Calculated properties

According to PET-OMat-S (machine-learned potential), In4BAs3Sb2 (space group R3m) has an average volume per atom of 29.2 Å^3/atom. At the HSE06 hybrid DFT level, AlB2N3 (space group Cmc2_1, No. 36) (P = 8 GPa) shows a computed Eg^dir of 6.083 eV. According to DFT (PBEsol), monoclinic AgCNS (+4.5% shear, axes [010] and [100]) has a lowest zone-center optical phonon frequency (negative if imaginary) of 27.46 1/cm, a relative permittivity εr (electronic contribution, averaged over directions) of 5.069 and a long-wavelength refractive index n∞ averaged over polarisation directions of 2.252. At the vdW-DF2 level, PbFe2Ca3O9 (space group P-3m1, No. 164) shows a N(E) within ~0.4 eV of EF of 0.271 states/eV per atom, a spin polarization near EF of -62.84 % and a largest local magnetic moment (spin contribution) of 2.325 μ_B. At the r2SCAN meta-GGA level, Al4CO4 (aluminum tetraoxycarbide) (space group Cmc2_1, No. 36) (+1% [010] uniaxial strain) shows an average volume per atom of 12.4 Å^3/atom. Experiment gives unstrained Al4CO4 (Cmc21) a volume of 12.46 Å³/atom (diffraction). At the HSE06 hybrid DFT level, LiBSe2 (space group I-42d, No. 122) shows a computed Eg^dir of 2.827 eV. According to DFT (PBEsol), InGa3N4 (space group R3m) has an average volume per atom of 12.4 Å^3/atom. At the r2SCAN meta-GGA level, ordered Sn0.3Si0.7 (space group I-4m2, No. 119) (P = 0.5 GPa) shows an average volume per atom of 23.9 Å^3/atom.